Computed values

Experiment gives EuBiW2O9 (Pnma) a volume of 13.99 Å³/atom (293 K, diffraction). orthorhombic EuBiW2O9 (europium bismuth tungsten oxide) (#62) was studied in r2SCANh, where its volume equals 14 Å3/atom.
monoclinic KPb2Cl5 (potassium lead chloride) (#14) was studied in AM05 (remark: it relaxed far from the starting structure), where its bulk modulus B equals 17 GPa.
Measurements on Sr2Nb2O7 (Cmc21) find a = 3.933, b = 26.726, c = 5.683 Å (on the paper's own axes). Sr2Nb2O7 (Cmc21) was studied in revPBE+D3, where its a-axis length equals 3.966 Å, its b-axis lattice constant equals 26.723 Å and its lattice parameter c equals 5.758 Å.
Within HSE06+D3, Nb2AlC MAX phase (#194) (remark: without LO-TO splitting) is found to have a highest optical phonon frequency at Γ of 686 cm^-1.
Within r2SCAN0, TiBe12 (I4/mmm) is found to have a net magnetic moment μ of 0.0 μB/atom.
Measurements on CsSmCdSe3 (Cmcm) find a band gap of 2.47 eV (single crystal, (010) face). Within RPBE, orthorhombic CsSmCdSe3 (cesium samarium cadmium selenide) (#63) (remark: 4f levels left out) is found to have a calculated band-gap energy of 2.1 eV.
perovskite KNiF3 (Pm-3m) was studied in PBEsol (remark: in its own antiferromagnetic order), where its net magnetic moment μ equals 0.0 μB/atom.
In the lab, CdTe (F-43m) shows a = 6.482 Å (zincblende, 298 K). Within revPBE+D3, zinc-blende CdTe is found to have an a-axis length of 6.488 Å.
Measurements on NaBrO3 (P213) find a formation enthalpy of -343 kJ/mol, or -0.711 eV/atom. cubic NaBrO3 (#198) was studied in r2SCAN0, where its enthalpy of formation equals -0.5 eV atom⁻¹.
Experimentally, TiRh (P4/mmm) has a = 4.173 Å (CuAu type). Within vdW-DF-cx, tetragonal intermetallic TiRh (#123) is found to have an a-axis length of 2.927 Å and a lattice parameter c of 3.382 Å.
When V3Si (Pm-3n) is measured, the Young's modulus is 213 GPa (ultrasonic), the Poisson's ratio is 0.298, the C11 is 287.3 GPa (A15, single crystal, 298 K) and the C12 is 151 GPa (single crystal, 77 K, ultrasonic). A15 V3Si (#223) was studied in B3LYP, where its isotropic shear modulus equals 45.4 GPa, its Young's modulus of a randomly oriented polycrystal equals 126 GPa, its Poisson's ratio (polycrystalline average) equals 0.389, its second-order elastic constant C11 equals 263 GPa, its second-order elastic constant C12 equals 153 GPa and its second-order elastic constant C13 equals 153 GPa.
Within PBE+D3, tetragonal SrMoO4 is found to have a high-frequency dielectric constant of 3.64.